Computed values

[HSE] Sr4BaS5 (I4/mmm): theoretical band gap = 3.31 eV
[WC] MgZn5O6 (#164), uniaxial strain ε = +1% along [0001]: theoretical band gap = 1.24 eV
[HSE] K5AuO2Te (P4/mmm) (remark: without LO-TO splitting): highest zone-center phonon frequency = 597 cm⁻¹
[DFT-LDA] Na2TeO4 (#121) (remark: doubtful): hole mass (harmonic mean over directions) = 6.555 m_e
[HSE06+D3(BJ)] TiVS2Se2 (#164): net magnetic moment = 0.17 μB per atom
[PET-OMat-S (machine-learned potential)] Sc2TeSeH2 (#187): lowest optical phonon at the zone centre (negative if imaginary) = 118.8 cm⁻¹
[PET-OMAD-S (machine-learned potential)] MgCd2Hg2Se5 (#44): shear modulus (Hill average) = 13.75 GPa, Young's modulus (Hill average) = 37.75 GPa, Poisson's ratio (Hill average) = 0.372, longitudinal speed of sound in a polycrystal = 3.302 km/s, transverse speed of sound in a polycrystal = 1.489 km/s, elastic Debye temperature = 164.7 K
[PBEsol+DMFT] RhSn2 (#225): largest lasting moment of a d shell in the paramagnet = 0.000 μB, largest instantaneous moment of a d shell = 1.108 μB, mass enhancement of the quasiparticles = 1.029
[GGA-PBEsol] Cu3Au-type VIr3: bulk modulus = 357 GPa
[r²SCAN] Rb2NbSeCl5 (I4mm), at 4 GPa: static dielectric constant = 7.1
[r2SCAN+D4] Mg2SCl2 (R-3m): hole mass (harmonic mean over directions) = 0.698 m_e
[HSE] Ti4O5 (#87) (remark: without LO-TO splitting): highest zone-center phonon frequency = 624 cm⁻¹
[HSE06+D3] Ca2AsPS6 (#146), biaxially strained by -0.5% in the (0001) plane: strain normal to the (0001) plane = 0.234 %
[GGA-PBEsol] KMgBi (#129): theoretical smallest direct gap = 0.470 eV [measured: band gap = 0.02 eV (single crystal, 5.2 K, scanning tunnelling spectroscopy)]
[GGA-PBEsol] Al3Si (Pm-3m), on the lattice of Al3Ge: Drude plasma energy (mean over directions) = 11.74 eV, resistivity times mean free path, ρλ (mean over directions) = 5.228 10⁻¹⁶ Ω m²
[PET-OMAD-S (machine-learned potential)] chalcopyrite BeSiP2: bulk modulus = 93 GPa